compound	space group	case	theory	remark	result	expt.
Ga₃Se₂S	-	two-dimensional crystal, biaxially strained in plane by +3%	PBE+D4	-	electron affinity 4.50 eV	-
Si3C2Ge	I-4m2	-	PET-OMat-S (machine-learned potential)	-	V/N 13.4 A^3/atom	-
RuCoNiSi₆	I4mm, #107	at p = 1.5 GPa	TPSS	-	density of states within about 0.2 eV of the Fermi energy 0.355 states/eV per atom	-
TaNbAs₂	Imm2, #44	biaxially strained by -1% in the (001) plane	PBEsol	-	strain-induced change in total energy 3.778 meV per atom; mean biaxial stress (tension positive) -3.366 GPa	-
HgZnTe2	P-4m2	-	PBEsol	without LO-TO splitting	maximum zone-center phonon frequency (no LO-TO splitting) 174 cm-1	-
ScCl₃ (scandium trichloride)	R-3, #148	+4.5% biaxial (0001) strain at constant perpendicular cell length	r2SCAN+rVV10	-	lowest zone-center optical phonon frequency (negative if imaginary) 75.83 cm-1	-
HgMgSe₂	P3m1, #156	P3m1-ordered, unlike-pair fraction 25%	PBE	doubtful: it includes the strain energy of another functional's geometry	ΔE vs. P63mc order -7.345 meV per atom	-
B20 cobalt monosilicide	P2₁3, #198	biaxially strained by -0.5% in the (001) plane	GFN1-xTB (tight binding)	without LO-TO splitting	maximum zone-center phonon frequency (no LO-TO splitting) 420 cm-1	unstrained CoSi (P213): highest zone-centre phonon = 420 cm⁻¹ (single crystal, infrared reflectivity)
alumotantite (aluminum orthotantalate)	-	uniaxial [010] strain of +1%	HSE06@PBE	-	theoretical lowest direct band-gap energy E_dir 5.265 eV	-
ZnSeO₄ (zinc selenate)	Pnma, #62	-	MACE-MPA-0 (machine-learned potential)	-	V/N 13.4 A^3/atom	-
Sr₂Cu₃O₄Br₂	I4/mmm, #139	-	vdW-DF	-	density of states within about 0.4 eV of the Fermi energy 0.307 states/eV per atom; max. atomic spin moment m_s 0.000 μ_B	-
Ca₄PNbS₈	C2/m, #12	-	PBE	-	bulk modulus 54 GPa	-
HfZrSe3S3	Pm	-	PBE+D3(BJ)	-	formation energy per atom -1.21 eV atom⁻¹	-
α-Si3N4	P31c	-	PBEsol	-	unit-cell edge length a 7.775 Å; c lattice constant 5.636 Å; theoretical density 3.158 g/cm^3; average nearest-neighbour interatomic distance 1.732 Å; minimum nearest-neighbour distance for Si 1.726 Å	a = 7.766, c = 5.6 Å (alpha), density = 3.184 g/cm³ (α, calculated from lattice constants)
RbAlPBr	Cc, #9	biaxially strained by +0.5% in the (100) plane	PET-MAD-S 1.6 (machine-learned potential)	-	V/N 32.4 A^3/atom	-
CuInF₄	Cmmm, #65	-	PBE	-	longest Cu–X distance (X = first-shell neighbor) 2.395 Å	-
corundum-type lutetium sesquisulfide	-	-	optB88-vdW	-	hole effective mass m_h* harmonically averaged over directions 0.509 m_0	-
NaCd2	Fd-3m	-	r2SCAN	doubtful	density of states within about 0.2 eV of the Fermi energy 0.338 states/eV per atom	-
WMoS4	-	sheet, -1.5% biaxial strain in its plane	PBE	-	ionization energy 5.77 eV	-
SrPbPCl	-	two-dimensional crystal	PBE0@PBE	-	theoretical lowest direct band-gap energy E_dir 2.784 eV	-
CaSn	Cmcm, #63	uniaxial [001] strain of -1%	WC	doubtful	mean magnitude of the group velocity on the Fermi surface 4.171 10⁵ m/s	-
alpha-scandium	-	-	LDA	-	density of states within about 0.2 eV of the Fermi energy 1.952 states/eV per atom	-
Lu₂Si₂O₇ (lutetium disilicate)	Fd-3m, #227	-	PBEsol	-	V/N 9.8 A^3/atom	Lu2Si2O7 (C2/m): volume = 12.51 Å³/atom (293 K, diffraction)
Ti₃Co₃Ge₂Si	P-6, #174	uniaxial [1-100] strain of +1.2%	PBEsol	-	density of states within about 0.2 eV of the Fermi energy 0.793 states/eV per atom; strain-induced change in total energy 1.364 meV per atom; σ (uniaxial, tension positive) 2.713 GPa	-
SnGe₃	P-3m1, #164	biaxially strained by +1.6% in the (0001) plane	LDA	-	lowest zone-center optical phonon frequency (negative if imaginary) 40.57 cm-1	-
GeSiN₂O	Cc, #9	biaxially strained by +3% in the (010) plane	HSE06@PBE	-	theoretical band gap 4.84 eV	-
K₂PdC₂	P-3m1, #164	uniaxial [0001] strain of +1.2%	PET-MAD-S 1.6 (machine-learned potential)	-	strain-induced change in total energy 2.393 meV per atom; σ (uniaxial, tension positive) 2.714 GPa	-
Al₂NP	R3m, #160	uniaxial [1-100] strain of +0.5%	r2SCAN	-	c lattice constant 17.34 Å; theoretical density 2.736 g/cm^3; average nearest-neighbour interatomic distance 2.025 Å; smallest first-neighbour distance of phosphorus 2.246 Å; longest P–X distance (X = first-shell neighbor) 2.337 Å; average strain perpendicular to the loading direction -0.120 %	-
Ge₅Si₉	Cm, #8	-	HSE06@PBE	-	theoretical lowest direct band-gap energy E_dir 1.536 eV	-
GeSiO₄	Cmmm, #65	at the lattice parameters of SnSiO₄	SevenNet-l3i5 (machine-learned potential)	-	lowest zone-center optical phonon frequency (negative if imaginary) 147.5 cm-1	-
GeSi2N4	Pm	-2.4% biaxial strain in the (100) plane	LDA	-	unit-cell edge length a 7.763 Å; unit-cell parameter b 2.881 Å; c lattice constant 7.542 Å; theoretical density 4.146 g/cm^3; average nearest-neighbour interatomic distance 1.726 Å; smallest first-neighbour distance of silicon 1.704 Å	-
Zn4S3Se	P3m1	-	HSE06@PBE	-	theoretical lowest direct band-gap energy E_dir 2.708 eV	-